First-principles data

Calculations on W2XeS4 (space group P-6m2) with r2SCAN+rVV10 yield an atomic volume of 25.2 Å³ per atom.
When NaNbO2 (P63/mmc) is measured, the volume is 11.01 Å³/atom (diffraction). With DFT-r2SCAN, we obtain for NaNbO2 (space group P63/mmc) an atomic volume of 10.9 Å³ per atom.
With r2SCAN+rVV10, we obtain for Na2LiSbSe3 (space group P213) an atomic volume of 24.3 Å³ per atom.
As measured, CaMoO4 (I41/a) has a volume of 12.99 Å³/atom (298 K, diffraction). Calculations on powellite (calcium molybdate) with DFT-r2SCAN yield an atomic volume of 12.9 Å³ per atom.
Measurements on V3Ir (Pm-3n) find a volume of 13.70 Å³/atom (diffraction). Calculations on A15 V3Ir (space group Pm-3n) with DFT-r2SCAN yield an atomic volume of 13.4 Å³ per atom.
Calculations on GaAl (space group P63/mmc) with DFT-r2SCAN yield an atomic volume of 16.5 Å³ per atom.
With r2SCAN+rVV10, we obtain for RbB2F7 (space group Imm2, #44) an atomic volume of 16.1 Å³ per atom.
With r2SCAN+rVV10, we obtain for CsPCl6 (space group R-3) an atomic volume of 26.3 Å³ per atom.
With DFT-r2SCAN, we obtain for inverse Heusler Fe2RuSi an atomic volume of 12.0 Å³ per atom.
With DFT-r2SCAN, we obtain for Mg2Mn3Se3S2 (space group I4/mmm) an atomic volume of 19.1 Å³ per atom.
Calculations on RhOF (space group F-43m, #216) with DFT-r2SCAN yield an atomic volume of 14.3 Å³ per atom.
Calculations on ScTiN2 (space group I41/amd) with DFT-r2SCAN yield an atomic volume of 10.3 Å³ per atom.